Simulation summary

Crystal, Symmetry, System, Method, Remark, Result, lab value
InGaAl3Sb5, Imm2, -, DFT (PBEsol), -, ρ 4.809 g/cm³; mean nearest-neighbour distance 2.683 Å; a-axis length 4.405 Å; lattice parameter b 4.408 Å; cell length c 31.09 Å; avg. NN distance at the Sb site (4 neighbors) 2.697 Å, -
bcc strontium, -, -, r2SCAN meta-GGA, -, ρ 2.605 g/cm³; mean nearest-neighbour distance 4.171 Å; a-axis length 4.816 Å; avg. NN distance at the Sr site (8 neighbors) 4.171 Å, "density = 2.52 g/cm³ (γ, bcc, high-temperature phase, actual measurement temperature unclear), a = 4.84 Å (BCC, above 557 C)"
scandium aluminum nitride Sc₅Al₃N₈, P2/m, Pm order with 46% unlike pairs, DFT (PBE), -, ρ 4.163 g/cm³; mean nearest-neighbour distance 2.151 Å; a-axis length 5.344 Å; lattice parameter b 3.090 Å; cell length c 10.23 Å; cell angle beta (conventional cell) 99.50 °, -
lanthanum ferrite, P3m1, -, DFT (PBE), -, ρ 5.621 g/cm³; mean nearest-neighbour distance 2.094 Å; a-axis length 3.694 Å; avg. NN distance at the Fe site (4 neighbors) 2.062 Å, "LaFeO3 (orthorhombic perovskite, Pbnm, Pnma): density = 6.705 g/cm³ (powder, XRD Rietveld refinement)"
ruthenium palladium nickel germanide RuPdNi₂Ge₄, Pm, -, DFT-LDA, -, ρ 9.207 g/cm³; mean nearest-neighbour distance 2.368 Å; a-axis length 5.548 Å; lattice parameter b 3.220 Å; cell length c 6.213 Å; cell angle beta (conventional cell) 90.64 °, -
rock salt sodium bromide, -, +3% biaxial strain in the (001) plane, DFT (PBEsol), -, ρ 3.120 g/cm³; mean nearest-neighbour distance 2.932 Å; minimum first-shell distance around Na 2.932 Å; longest Na–neighbour distance in the first coordination sphere 3.056 Å; εzz (z normal to the (001) plane) -1.189 %, "unstrained NaBr (NaCl structure, Fm-3m): density = 3.2 g/cm³"
Ni₂OS, P3m1, -, DFT (PBEsol), -, ρ 5.503 g/cm³; mean nearest-neighbour distance 1.964 Å; a-axis length 3.271 Å; cell length c 5.387 Å; avg. NN distance at the Ni site (4 neighbors) 2.027 Å, -
cobalt monogermanide, Pnma, -, DFT (PBEsol), -, ρ 8.614 g/cm³; mean nearest-neighbour distance 2.316 Å; a-axis length 5.366 Å; lattice parameter b 3.129 Å; cell length c 6.042 Å; avg. NN distance at the Co site (10 neighbors) 2.551 Å, "CoGe (Ni3Sn4 type, C2/m): density = 8.24 g/cm³ (pycnometric)"
B₂Al₅As₅Sb₂, R3m, -, DFT (PBEsol), -, ρ 4.287 g/cm³; mean nearest-neighbour distance 2.348 Å; a-axis length 3.912 Å; cell length c 67.91 Å; avg. NN distance at the B site (4 neighbors) 2.321 Å, -
intermetallic AuNiSn₂, P3̄m1, -, DFT (PBE), -, ρ 10.12 g/cm³; mean nearest-neighbour distance 2.667 Å; a-axis length 4.172 Å; cell length c 5.368 Å; avg. NN distance at the Au site (8 neighbors) 2.820 Å, "a = 4.124, c = 5.292 Å (single crystal, X-ray diffraction)"
intermetallic PrPtSn, P6̄2m, -, DFT (PBE), -, ρ 10.82 g/cm³; mean nearest-neighbour distance 2.938 Å; a-axis length 7.616 Å; cell length c 4.169 Å; avg. NN distance at the Pr site (11 neighbors) 3.266 Å, "a = 7.55, c = 4.126 Å (Guinier X-ray powder diffraction)"
tantalum chromium nitride Ta₃Cr₃N₄, P4mm, -, DFT (PBEsol), doubtful, ρ 12.11 g/cm³; mean nearest-neighbour distance 2.042 Å; a-axis length 2.969 Å; cell length c 11.75 Å; mean first-shell distance at the Cr site 2.064 Å, -